Computed values

At the AM05 level, HfZrO4 (space group P-4m2) shows a calculated minimum vertical band gap of 4.310 eV.
According to SCAN, Ti2Ni2N3F3 (space group R3, No. 146) has a net magnetic moment μ of 0.40 μB per atom.
According to PBE+D3(BJ), Se (space group Pbam, No. 55) has a bulk elastic modulus of 56 GPa. In experiments on Se (hexagonal, P3121), the bulk modulus is 9.1 GPa (298 K).
According to rigid-ion Morse (force field), TiSiO4 (space group P2, No. 3) (+3% uniaxial strain along [001]) has a strain energy per atom of 2.687 meV/atom and a uniaxial stress (tension positive) of 1.965 GPa.
According to CHGNet 0.3.0 (machine-learned potential), Ag3Zn (space group Pm-3m, No. 221) (remark: without LO-TO splitting) has a maximum zone-center phonon frequency (no LO-TO splitting) of 156 cm⁻¹.
At the PBE+D3(BJ) level, GaIn3Se4 (space group P3m1, No. 156) (+2% biaxial strain in the (10-10) plane, other dimensions held) shows an average nearest-neighbor distance of 2.623 Å, a minimum first-shell coordination distance d_min of Ga of 2.542 Å and a distance from gallium to the furthest atom in its first coordination sphere of 2.639 Å.
According to PET-OMat-S (machine-learned potential), AlRh (space group P-6m2, No. 187) (remark: without LO-TO splitting) has a maximum zone-center phonon frequency (no LO-TO splitting) of 349 cm⁻¹.
According to PBEsol, Li2ClBr (space group P3m1) (+1% biaxial strain in the (0001) plane) has a lattice parameter a of 4.049 Å, a c of 6.330 Å, a calculated density of 2.388 g/cc, an average nearest-neighbor distance of 2.396 Å, a minimum first-shell coordination distance d_min of Cl of 2.344 Å and a distance from chlorine to the furthest atom in its first coordination sphere of 2.413 Å.
At the EAM (force field) level, B2 CoAl (space group Pm-3m) (+4.5% uniaxial strain along [111]) shows a cell volume per atom of 11.2 Å^3/atom.
According to LDA, BAs (space group P63/mmc, No. 194) has a cell volume per atom of 17.6 Å^3/atom. As measured, BAs (F-43m) has a volume of 13.63 Å³/atom (diffraction).
According to MACE-MPA-0 (machine-learned potential), Zn2CdTe3 (space group Imm2, No. 44) has a lowest optical-branch frequency at the BZ center (negative for an imaginary mode) of 41.72 cm⁻¹.
According to optB88-vdW, 2H-AlCuO2 (space group P63/mmc, No. 194) (-3.6% biaxial strain in the (0001) plane) has a cell volume per atom of 9.6 Å^3/atom. Experiment gives unstrained AlCuO2 (P63/mmc) a volume of 9.99 Å³/atom (diffraction).
At the PBE level, rock-salt NaF (+2% biaxial strain in the (111) plane) shows a static dielectric constant ε_0 of 5.9. Experiment gives unstrained NaF (Fm-3m) a static permittivity of 5.08 (298 K).
At the PBEsol level, HfSiO4 (space group F-43m, No. 216) shows a lattice parameter a of 8.200 Å, a calculated density of 3.259 g/cc and an average nearest-neighbor distance of 1.677 Å. When HfSiO4 (hafnon, I41/amd) is measured, the density is 6.976 g/cm³ (X-ray).
According to PBEsol, Ba2ZrTiO6 (space group P4/mmm) (+2% uniaxial strain along [001]) (remark: doubtful) has a direction-averaged hole mass m_h (harmonic mean) of 1.379 m_e.
At the SevenNet-l3i5 (machine-learned potential) level, GaAlIn2As4 (space group Pm, No. 6) (+1.5% uniaxial strain along [100]) shows a strain energy per atom of 1.276 meV/atom and a uniaxial stress (tension positive) of 1.038 GPa.
According to PBEsol, BaNa2NBr (space group P4/mmm, No. 123) (on the lattice of Na2BaNI) has an average nearest-neighbor distance of 2.713 Å and an avg. NN distance at the Br site (12 neighbors) of 3.584 Å.
According to PBEsol, Sn3HfS8 (space group I-42m, No. 121) has a cell volume per atom of 21.1 Å^3/atom.
According to PBE, Cd5Mg3Te8 (space group Pm, No. 6) has a calculated density of 4.833 g/cc, an average nearest-neighbor distance of 2.836 Å, a lattice parameter a of 9.299 Å, a length of lattice vector b of 4.657 Å, a c of 13.93 Å and a ∠(a, c) of the conventional cell of 109.4 degrees.
At the GFN1-xTB (tight binding) level, 4H-Ge (space group P63/mmc, No. 194) shows a G_H of 31.92 GPa, a polycrystalline Young's modulus (Hill) of 83.10 GPa, an E − E(P43212) of -155.2 meV/atom, a VRH Poisson's ratio of 0.302, a Vickers hardness (empirical model) of 4.820 GPa and a polycrystalline longitudinal elastic wave velocity v_l of 4.764 km s⁻¹. Experiment gives Ge (Fd-3m) a shear modulus of 54.6 GPa, a Young's modulus of 130 GPa, a Poisson's ratio of 0.28 and a longitudinal speed of sound of 5400 m/s. Experiment gives Ge (diamond, Fd-3m) a Knoop hardness of 7.85 GPa (298 K).
At the rVV10 level, MoTiTe4 (space group P-6m2, No. 187) (+4.5% shear strain between [11-20] and [0001]) shows a calculated band gap E_g of 0.00 eV.
At the r2SCAN level, KLaSn2O6 (space group P4/mmm) (started as P4/mmm) shows an E_f of -2.37 eV per atom.
At the SevenNet-l3i5 (machine-learned potential) level, SnSi7C8 (space group P3m1, No. 156) (+3% uniaxial strain along [11-20], other dimensions held) shows a strain energy per atom of 11.47 meV/atom and a uniaxial stress (tension positive) of 10.79 GPa.
At the PBEsol level, Ni2FeMn (space group Imm2, No. 44) (+0.5% biaxial strain in the (001) plane) shows a net magnetic moment μ of 0.00 μB per atom.
At the PBE level, L12 CuPt3 (space group Pm-3m) shows a density of states within about 0.2 eV of the Fermi energy of 0.857 states/eV per atom.
According to PBEsol, Sc4YLa3O12 (space group Im-3m, No. 229) has a conduction-band effective mass of 0.61 m_e.
According to LDA, V2TaHfS8 (space group P2/m, No. 10) (remark: doubtful: the cells may be in different spin or electronic states, so their differences needn't come from the stated change) has a density of states within about 0.4 eV of the Fermi energy of 0.576 states/eV per atom.
According to PBEsol, Pd6FeMn (space group P4/mmm, No. 123) (on the lattice of MnFeNi6) has a density of states within about 0.2 eV of the Fermi energy of 0.778 states/eV per atom, a DOS spin polarization near E_F of -0.13 % and a maximum site-projected spin moment of 3.182 μB.
According to PBE0, Cr2ZnO2Se2 (space group Cm, No. 8) (spins alternating (010) planes) (remark: doubtful: the step to a band edge, which was taken from another method's bands, may not hold here) has a calculated band gap E_g of 2.11 eV.
At the SevenNet-0 (machine-learned potential) level, SnZn2GeO6 (space group R3, No. 146) shows a lowest optical-branch frequency at the BZ center (negative for an imaginary mode) of 106.4 cm⁻¹.
According to MS2, WTiN2 (space group P-6m2, No. 187) (P-6m2 order with 8% unlike pairs) has a density of states within about 0.4 eV of the Fermi energy of 0.541 states/eV per atom.
At the r²SCAN+D3(BJ) level, BeZnSeTe (space group P3m1) (+1.5% biaxial strain in the (0001) plane, other dimensions held) shows a calculated minimum vertical band gap of 1.695 eV.